formula  space group  method  remark  result  measured
intermetallic Mn₂Au  C2/c, monoclinic  r²SCAN  -  formation energy -0.3 eV per atom  -
niobium oxytrichloride (NbOCl₃)  P4₂nm, tetragonal  r2SCAN+D4  -  formation energy -2.0 eV per atom  NbOCl3 (P42/mnm): formation enthalpy = -879.5 kJ/mol, or -1.823 eV/atom (298 K)
Li2Ag2GeS4  Pban  the learned potential PET-MAD, at its own relaxed structure and not DFT's  -  volume by a learned potential 23.33 Å³ per atom; formation energy by a learned potential -0.692 eV per atom; energy above rivals by a learned potential 46 meV per atom  -
K3Cr4F12  Pm  r2SCAN+U  -  formation energy -2.9 eV per atom  -
Na2C2  P63/mmc  r²SCAN  -  net magnetic moment 0.0 μB per atom  -
AgBiSe2  P-3m1  HSEsol  -  formation energy -0.3 eV per atom  -
Cr3C2N  R-3m  GGA-PBE  -  volume 8 Å³ per atom  -
SrAlSbTe₄  Pmma, orthorhombic  r²SCAN  -  theoretical band gap 0.9 eV  -
Rb₂AgInCl₆ double perovskite  -  r2SCAN+rVV10  -  volume 28 Å³ per atom  -
CuAlGeSe4  I-4  r2SCANh  -  theoretical least direct gap 2.10 eV; density 4.87 g/cm³; energy above competing phases -1 meV/atom  CuAlGeSe4 (tetragonal): density = 4.75 g/cm³ (experimental density)
CaCoF6  R-3  r²SCAN  -  volume 13 Å³ per atom  -
lanthanum lutetium germanide La₃LuGe₃  R3c, rhombohedral  r²SCAN  -  volume 28 Å³ per atom  -
potassium silver telluride KAg₃Te₂  C2/m, monoclinic  HSEsol  -  net magnetic moment 0.0 μB per atom  -
NaBeBP₂  I4̄m2, tetragonal  DD-r2SCANH  -  excess of the least direct gap over the band gap by DD-r2SCANH 0.09 eV  -
gamma-gallium  Cmcm, orthorhombic  r²SCAN  -  volume 18 Å³ per atom  volume = 18.63 Å³/atom (220 K, diffraction)
Hf₇Ge₃O₂₀  Pban, orthorhombic  r²SCAN  -  volume 11 Å³ per atom  -
K₃Ni₂Cl₂F₅  I4/mmm, tetragonal  r²SCAN  -  theoretical band gap 3.1 eV  -
intermetallic NiPt₄Ga₃  Pbam, orthorhombic  GGA-PBE  -  shear modulus 47 GPa; Young's modulus 130 GPa  -
potassium iron oxide K₂Fe₆O₉  P1̄, triclinic  HSE  -  band gap by HSE06 2.32 eV  -
MgThI₅Br  P1, triclinic  r2SCAN+U+rVV10  -  density 4.64 g/cm³  -
neodymium magnesium silicide NdMg₂Si₂  P4/mmm, tetragonal  r²SCAN  4f moments left out  net magnetic moment 0.0 μB per atom  -
KV4O8  P-3m1  a learned potential, on a structure that the potential relaxed and DFT didn't  -  volume by a learned potential, on a structure that it relaxed and DFT didn't 14.52 Å³ per atom; formation energy by a learned potential, on a structure that it relaxed and DFT didn't -2.388 eV per atom; energy above rivals by a learned potential, on a structure that it relaxed and DFT didn't 131 meV per atom  KV4O8 (I4/m): volume = 11.13 Å³/atom (diffraction)
SrCu2Ge2  I4/mmm  r²SCAN  -  density 6.49 g/cm³; cohesive energy 3.87 eV/atom; states at Fermi level 0.31 per eV per atom  -
Nd3Tl4  R-3  GGA-PBE  -  density 10.02 g/cm³; energy above competing phases 3 meV/atom; states at Fermi level 0.72 per eV per atom  -
α-AgF2  Pbca  rev-vdW-DF2  -  volume 14 Å³ per atom  volume = 13.80 Å³/atom (diffraction)
barium magnesium iodide BaMgI₄  P4/nbm, tetragonal  r2SCAN+rVV10  -  formation energy -1.6 eV per atom  -
K₂Be₃SiAs₄  Cm, monoclinic  a fit to the RPA's screening (on r2SCAN's bands)  -  inverse range of the screening 1.21 Å⁻¹  -
lithium silver chromium fluoride LiAgCrF₆  P312, trigonal  HSE  -  volume 13 Å³ per atom  -
HfTiO4  Pnc2  r²SCAN  -  density 7.13 g/cm³; energy above competing phases 26 meV/atom; cohesive energy 7.27 eV/atom  HfTiO4 (Pbcn): density = 7.21 g/cm³
intermetallic Y₁₂Ni₄Cu₃  Immm, orthorhombic  r²SCAN  -  formation energy -0.2 eV per atom  -
Fe2CoAs  F-43m  r²SCAN  -  formation energy 0.0 eV per atom  -
Tl2Mn3Cl8  R-3m  r2SCAN+U+rVV10  the magnetic order is undecided  largest atomic moment 4.49 μB; magnetisation 0.00 T; lead of parallel spins over the best other order 0.0 meV per magnetic atom  -